{"formula": "aluminum arsenide (AlAs)", "expt.": "bulk modulus 74 GPa (X-ray diffraction in a diamond anvil cell)", "xc": "vdW-DF-cx", "bulk elastic modulus [GPa]": 71}
{"formula": "HgIn2Te4", "sg": "I-42m, No. 121", "expt.": "HgIn2Te4 (I-4): volume 33.81 Å³/atom (diffraction)", "xc": "RPBE", "mean atomic volume [Å³/atom]": 39.5}
{"formula": "YbAgGe", "sg": "P-62m, No. 189", "expt.": "ordered moment 1.62 μB (for Yb, neutron diffraction)", "xc": "BLYP", "m_spin(Yb) [μB]": 0.00}
{"formula": "ytterbium telluride (YbTe)", "sg": "Fm-3m, No. 225", "expt.": "zone-centre TO phonon 98 cm⁻¹ (IR)", "xc": "r2SCAN meta-GGA", "transverse optical phonon frequency at the Γ point [cm^-1]": 116}
{"formula": "beryllium (Be)", "sg": "P6_3/mmc, No. 194", "expt.": "volume 8.11 Å³/atom (diffraction)", "xc": "vdW-DF2", "mean atomic volume [Å³/atom]": 7.8}
{"formula": "Ni2ZrSn", "sg": "Fm-3m, No. 225", "expt.": "a = 6.27 Å (MnCu2Al type (Heusler), X-ray powder diffraction)", "xc": "DFT-LDA", "cell parameter a [Å]": 6.170}
{"formula": "lithium metasilicate (Li2SiO3)", "sg": "Cmc2_1, No. 36", "expt.": "volume 9.83 Å³/atom (298 K, diffraction)", "xc": "PET-OMat (a learned potential that was trained on PBE), at its own relaxed structure and not DFT's", "mean atomic volume [Å³/atom]": 10.1}
{"formula": "zinc blende aluminum phosphide", "sg": "F-43m, No. 216", "expt.": "static permittivity 9.8 (zincblende, 298 K)", "xc": "r2SCAN meta-GGA", "static k value": 9.4}
{"formula": "half-Heusler titanium nickel tin", "xc": "PBE+D3", "enthalpy of formation [eV atom⁻¹]": -0.55}
{"formula": "Ni2ZrAl", "sg": "Fm-3m, No. 225", "xc": "optB86b-vdW", "enthalpy of formation [eV atom⁻¹]": -0.62}
{"formula": "lithium hydroxide (LiOH)", "sg": "P4/nmm, No. 129", "expt.": "a = 3.549, c = 4.334 Å (tetragonal, single crystal, single-crystal neutron diffraction)", "xc": "DFT (PBEsol)", "cell parameter a [Å]": 3.518, "c [Å]": 4.285}
{"formula": "LiAl(PO4)(OH)", "sg": "P-1, No. 2", "xc": "HSE06+D3", "theoretical direct band gap [eV]": 8.19}
{"formula": "Cs2MgSn3Se8", "sg": "P2_12_12_1, No. 19", "expt.": "a = 7.905, b = 12.766, c = 18.474 Å (293 K, diffraction, on the paper's own axes)", "xc": "r²SCANh", "cell parameter a [Å]": 7.997, "unit-cell parameter b [Å]": 13.191, "c [Å]": 18.634}
{"formula": "rock-salt TiN", "sg": "Fm-3m", "xc": "vdW-DF2", "remark": "the same as without the splitting, since it is a metal in vdW-DF2", "NAC-corrected ω_max at Γ [cm^-1]": 459}
{"formula": "BaSn5", "sg": "P6/mmm, No. 191", "expt.": "a = 5.37, c = 7.097 Å (hexagonal, single crystal, 300 K, single-crystal X-ray diffraction)", "xc": "r²SCAN0", "cell parameter a [Å]": 5.319, "c [Å]": 7.252}
{"formula": "L10 iron platinum", "expt.": "volume 13.70 Å³/atom (diffraction)", "xc": "HSE06+D3", "mean atomic volume [Å³/atom]": 13.6}
{"formula": "1T-titanium diselenide", "xc": "vdW-DF-cx", "remark": "without LO-TO splitting", "highest-frequency Γ mode without LO–TO splitting [cm^-1]": 305}
{"formula": "mullite-type BiMn2O5", "expt.": "volume 11.59 Å³/atom (diffraction)", "xc": "vdW-DF2", "mean atomic volume [Å³/atom]": 12.5}
{"formula": "Rb4Ge(P2S6)2", "sg": "C2/c, No. 15", "xc": "r²SCAN+rVV10", "cohesive energy [eV atom⁻¹]": 3.60}
{"formula": "triclinic silver dimolybdate", "xc": "HSEsol", "clamped-ion dielectric permittivity ε(∞)": 4.68}
{"formula": "barium nickel fluoride (BaNiF4)", "sg": "Cmc2_1, No. 36", "xc": "HSE06+D3", "enthalpy of formation [eV atom⁻¹]": -3.29}
{"formula": "tantalum (Ta)", "sg": "Im-3m, No. 229", "expt.": "shear modulus 69.2 GPa (bcc, polycrystal, 298 K), Young's modulus 190 GPa, Poisson's ratio 0.342 (fiber), C11 266 GPa (bcc, 298 K), C12 161 GPa (bcc)", "xc": "LAK", "shear modulus (isotropic average) [GPa]": 65.5, "effective isotropic Young modulus Y [GPa]": 177, "isotropic Poisson's ratio": 0.348, "elastic stiffness c11 [GPa]": 249, "elastic stiffness c12 [GPa]": 166, "elastic stiffness c13 [GPa]": 166}
{"formula": "hexagonal rhenium diboride", "expt.": "a = 2.9, c = 7.478 Å (hexagonal, powder)", "xc": "PBE0", "cell parameter a [Å]": 2.888, "c [Å]": 7.447}
{"formula": "lithium copper vanadate (LiCuVO4)", "sg": "Imma, No. 74", "xc": "r²SCANh", "enthalpy of formation [eV atom⁻¹]": -2.06}